Calculated properties

HSE06@PBE run on orthorhombic HfZr₃O₈ in Amm2, at a pressure of 15 GPa finished: calculated E_gap = 6.10 eV
DFT-LDA run on trigonal PbSi₂C₂Sn in P3m1, (0001) in-plane biaxial strain of +1.5% finished: average DOS within approximately ±0.2 eV of the Fermi level = 0.306 states/eV per atom
GFN1-xTB (tight binding) run on tetragonal In₃P₂As in I-4m2 finished: lowest optical-branch frequency at the BZ center (negative for an imaginary mode) = 36.74 cm⁻¹
DFT (PBEsol) run on rhombohedral AlGa₃O₆ in R3, (0001) biaxial strain, ε∥ = +3%, ε⊥ = 0 finished: mh* (harmonic average over directions) = 1.616 m₀
DFT (PBEsol) run on cubic LaPb₃ in Pm-3m finished: cell volume per atom = 29.1 Å³ per atom [measured: volume = 30.16 Å³/atom (diffraction)]
PBE+U run on KV8O13 in P1 finished: cell volume per atom = 11.7 Å³ per atom
PW91 run on Sr2TiSnO6 in P4/m finished: mh* (harmonic average over directions) = 1.148 m₀
DFT (PBEsol) run on orthorhombic Nb₃CrN₄ in Imm2, at a pressure of 12 GPa finished: cell volume per atom = 9.7 Å³ per atom
DFT (PBE) run on tetragonal W₂SiC in P4/mmm finished: cell volume per atom = 13.2 Å³ per atom
r2SCAN+D3(BJ) run on Hf2ZrS6 in P-3m1, +1.5% uniaxial strain along [1-100] finished: strain energy per atom = 2.198 meV/atom, uniaxial stress (tension positive) = 2.083 GPa
DFT-LDA run on tetragonal CaMnSn in P4/nmm (remark: not the ground state) finished: total magnetic moment per atom = 1.26 μB per atom
PET-OMAD-S (machine-learned potential) run on tetragonal BaCaW₂O₈ in I-4 finished: cell volume per atom = 14.7 Å³ per atom
DFT-LDA run on orthorhombic LaPtInSi₂ in Pmm2 finished: N(EF) = 0.382 states/eV per atom
optB88-vdW run on tetragonal Hf₂Pd in I4/mmm finished: elastic stiffness constant C13 = 117.9 GPa, elastic stiffness constant C33 = 158.3 GPa, elastic stiffness constant C44 = 76.40 GPa, polycrystalline Poisson's ratio ν (Hill average) = 0.320, aggregate compressional wave velocity VP = 4.040 km s⁻¹, transverse acoustic velocity vT in polycrystalline form = 2.081 km s⁻¹
DFT (PBEsol) run on rhombohedral Ga₅AlP₃Sb₃ in R3, lattice parameters set to Ga₅AlAs₃Sb₃ values finished: average DOS within approximately ±0.4 eV of the Fermi level = 0.080 states/eV per atom
DFT (PBEsol) run on fluorite ZrO₂, at a pressure of 3 GPa finished: unit-cell edge length a = 5.048 angstrom, D_calc = 6.363 g cm⁻³, mean nearest-neighbour distance = 2.186 angstrom, minimum first-shell coordination distance d_min of Zr = 2.186 angstrom, longest Zr–neighbour distance in the first coordination sphere = 2.186 angstrom, relative change in volume ΔV/V0 = -1.141 % [measured: ZrO2 (cubic, Fm-3m) at ambient pressure: density = 5.89 g/cm³ (single crystal, synthetic gem cubic zirconia); ZrO2 (fluorite, Fm-3m) at ambient pressure: a = 5.07 Å]
r2SCAN meta-GGA run on Nb2WMoSe8 in Pmm2 finished: average DOS within approximately ±0.4 eV of the Fermi level = 0.476 states/eV per atom
HSE06@PBE run on trigonal ZrSn₄S₁₀ in P-3m1, (0001) in-plane biaxial strain of +0.8% finished: calculated E_gap = 1.84 eV
revPBE run on trigonal NbTa₂ in P-3m1 (remark: without LO-TO splitting) finished: highest Γ-point phonon frequency = 194 cm⁻¹
HSE06 hybrid DFT run on tetragonal Li₂HgI₄ in P-42m finished: calculated lowest direct bandgap = 2.610 eV
DFT (PBE) run on tetragonal LiNiIn₄ in I4/mcm finished: unit-cell edge length a = 6.440 angstrom, c = 11.96 angstrom
SCAN run on orthorhombic La₂LuTaO₇ in Cmmm finished: electron effective mass m* = 0.56 m₀
DFT (PBEsol) run on tetragonal SnSi₂C₃ in I-4m2, (001) in-plane biaxial strain of -2.4% (remark: doubtful) finished: mh* (harmonic average over directions) = 0.441 m₀
rVV10 run on Ge2Sc2Te5 in P-3m1 finished: electron effective mass m* = 0.52 m₀
DFT (PBEsol) run on tetragonal WO₃ in P4/nmm finished: cell volume per atom = 13.9 Å³ per atom [measured: volume = 13.83 Å³/atom (diffraction)]
PBEsol+D3(BJ) run on tetragonal CdCl₂ in P-4m2 (remark: doubtful: it includes the strain energy of another functional's geometry) finished: heat of formation = -1.08 eV atom⁻¹ [measured: CdCl2 (R-3m): formation enthalpy = -93 kcal/mol (291 K)]
r2SCAN meta-GGA run on MoAl in Cmmm, +3% uniaxial strain along [100] finished: longest Al–neighbour distance in the first coordination sphere = 3.378 angstrom, average transverse strain = -1.066 %
DFT (PBE) run on tetragonal Sr₂HfSnO₆ in P4/m finished: elastic stiffness constant C13 = 92.09 GPa, elastic stiffness constant C33 = 308.5 GPa, elastic stiffness constant C44 = 90.13 GPa, polycrystalline Poisson's ratio ν (Hill average) = 0.245, aggregate compressional wave velocity VP = 6.291 km s⁻¹, transverse acoustic velocity vT in polycrystalline form = 3.656 km s⁻¹
DFT (PBE) run on Pb2ZrTiO6 in P4mm finished: unit-cell edge length a = 5.672 angstrom, c = 4.433 angstrom, D_calc = 7.560 g cm⁻³, mean nearest-neighbour distance = 2.047 angstrom
r2SCAN meta-GGA run on tetragonal Nb₂CN in P4/nmm (remark: doubtful) finished: average DOS within approximately ±0.4 eV of the Fermi level = 0.443 states/eV per atom
r2SCAN meta-GGA run on orthorhombic Cu₂Ni₂O₃ in Fddd finished: total magnetic moment per atom = 0.00 μB per atom
mBJ run on orthorhombic GeZr₂TiO₈ in Pmm2 finished: electron effective mass m* = 0.99 m₀